Calculated properties

Task: estimate the r2SCAN result for Ni8Fe2Si (C2/m).
Answer: volume per atom 11 Å^3/atom

Experimentally, AuRbTe (Pmma) has a volume of 36.20 Å³/atom (diffraction).
Q: What does r2SCAN+rVV10 give for AuRbTe (Pmma)?
A: The volume per atom is 35 Å^3/atom.

When NiSb (P63/mmc) is measured, the volume is 17.22 Å³/atom (diffraction).
Task: estimate the r2SCAN result for breithauptite (NiSb) (P63/mmc).
Answer: volume per atom 17 Å^3/atom

Q: What does r2SCAN+rVV10 give for PbGe5Br12 (C2/m)?
A: The volume per atom is 30 Å^3/atom.

Task: estimate the r2SCAN result for CuBiTeO6 (Pc).
Answer: volume per atom 12 Å^3/atom

Task: estimate the r2SCAN+rVV10 result for PuAc2Na3Se6 (C2/m).
Answer: volume per atom 29 Å^3/atom

Task: estimate the r2SCAN+U+rVV10 result for Cs2CoBr4 (P21/m).
Answer: volume per atom 37 Å^3/atom

Q: What does r2SCAN give for BiAgGe2S6 (C2/c)?
A: The volume per atom is 24 Å^3/atom.